{"formula": "Pt3S4O2", "sg": "No. 146", "xc": "HSE06+D3(BJ)", "mean atomic volume [Å3/atom]": 15}
{"formula": "EuRhSi", "sg": "No. 129", "xc": "SevenNet-0 (machine-learned potential)", "mean atomic volume [Å3/atom]": 21}
{"formula": "GaAl3N2As2", "sg": "Cm", "xc": "DFT (LDA)", "mean atomic volume [Å3/atom]": 15}
{"formula": "CaZnMg2O4", "sg": "No. 25", "xc": "r2SCAN+D3(BJ)-ATM", "mean atomic volume [Å3/atom]": 10}
{"formula": "Pb2Fe2OS2F2", "sg": "I4/mmm", "xc": "BEEF-vdW", "mean atomic volume [Å3/atom]": 17}
{"formula": "MgCdO2", "sg": "R-3m", "xc": "r2SCAN+D4", "mean atomic volume [Å3/atom]": 11}
{"formula": "NbRhAl2", "sg": "No. 123", "xc": "hybrid DFT (HSE06)", "mean atomic volume [Å3/atom]": 15}
{"formula": "TaTi3C2N2", "sg": "No. 156", "xc": "DFT-PBEsol", "mean atomic volume [Å3/atom]": 10}
{"formula": "CSe", "sg": "Pnma", "case": "at 1 GPa", "xc": "vdW-DF2", "mean atomic volume [Å3/atom]": 27}
{"formula": "Hg3Cd3S5Se", "sg": "No. 156", "xc": "PET-OMAD-S (machine-learned potential)", "mean atomic volume [Å3/atom]": 26}
{"formula": "Al5P3AsSb", "sg": "No. 160", "xc": "DFT-PBEsol", "mean atomic volume [Å3/atom]": 22}
{"formula": "ZrTa5Pt2", "sg": "No. 115", "xc": "DFT-PBEsol", "mean atomic volume [Å3/atom]": 17}
{"formula": "cubic scandium fluoride", "measured": "volume = 16.15 Å³/atom (300 K, diffraction)", "xc": "DFT-PBEsol", "mean atomic volume [Å3/atom]": 16}
{"formula": "Sc2SbAsSe6", "sg": "No. 6", "xc": "PET-OMat-S (machine-learned potential)", "mean atomic volume [Å3/atom]": 26}
{"formula": "BaSrAg2P2", "sg": "No. 164", "case": "-1.2% biaxial strain in the (0001) plane", "xc": "DFT (r2SCAN)", "mean atomic volume [Å3/atom]": 24}
{"formula": "TiPt8", "sg": "I4/mmm", "measured": "volume = 14.96 Å³/atom (diffraction)", "xc": "HISS", "mean atomic volume [Å3/atom]": 15}
{"formula": "SnB2TiSe6", "sg": "No. 148", "xc": "SOGGA", "mean atomic volume [Å3/atom]": 22}
{"formula": "gamma-P3N5", "sg": "Imm2", "case": "-3% uniaxial strain along [100]", "measured": "unstrained P3N5 (Imm2): volume = 9.25 Å³/atom (diffraction)", "xc": "DFT (r2SCAN)", "mean atomic volume [Å3/atom]": 9}
{"formula": "CaCdCu4O6", "sg": "Pmm2", "xc": "DFT-PBEsol", "mean atomic volume [Å3/atom]": 12}
{"formula": "In3AlP2Sb2", "sg": "No. 156", "xc": "HISS", "mean atomic volume [Å3/atom]": 28}
{"formula": "NaAg2Cl3", "sg": "No. 71", "xc": "DFT-PBEsol", "mean atomic volume [Å3/atom]": 22}
{"formula": "SrNb2O6 (strontium metaniobate)", "sg": "No. 55", "measured": "SrNb2O6 (P21/c): volume = 13.18 Å³/atom (diffraction)", "xc": "DFT (r2SCAN)", "mean atomic volume [Å3/atom]": 13}
{"formula": "Li2PdSb", "sg": "F-43m", "xc": "DFT-PBEsol", "mean atomic volume [Å3/atom]": 16}
{"formula": "Ti3O", "sg": "No. 167", "measured": "Ti3O (P-31c): volume = 13.72 Å³/atom (diffraction)", "xc": "hybrid DFT (HSE06)", "mean atomic volume [Å3/atom]": 13}
{"formula": "Cd2HgZnSe3S", "sg": "No. 25", "xc": "PET-MAD-S 1.6 (machine-learned potential)", "mean atomic volume [Å3/atom]": 26}
{"formula": "Sc4Au6CuAg", "sg": "No. 107", "xc": "MACE-MPA-0 (machine-learned potential)", "mean atomic volume [Å3/atom]": 18}
{"formula": "TaRe2MoP4", "sg": "No. 156", "xc": "optB86b-vdW", "mean atomic volume [Å3/atom]": 15}
{"formula": "Ti3GeO8", "sg": "No. 115", "xc": "DFT (r2SCAN)", "mean atomic volume [Å3/atom]": 23}
{"formula": "SrTiO3", "sg": "R-3c", "measured": "SrTiO3 (Pm-3m): volume = 11.91 Å³/atom (diffraction)", "xc": "r2SCAN+D3(BJ)-ATM", "mean atomic volume [Å3/atom]": 12}
{"formula": "TiAuZn2", "sg": "No. 123", "xc": "SevenNet-0 (machine-learned potential)", "mean atomic volume [Å3/atom]": 16}
{"formula": "Cs4BaSr3Bi4", "sg": "No. 121", "case": "-1.6% biaxial strain in the (001) plane", "xc": "DFT-PBEsol", "mean atomic volume [Å3/atom]": 49}
{"formula": "Mg2TiGeO6", "sg": "C2/m", "xc": "DFT (r2SCAN)", "mean atomic volume [Å3/atom]": 9}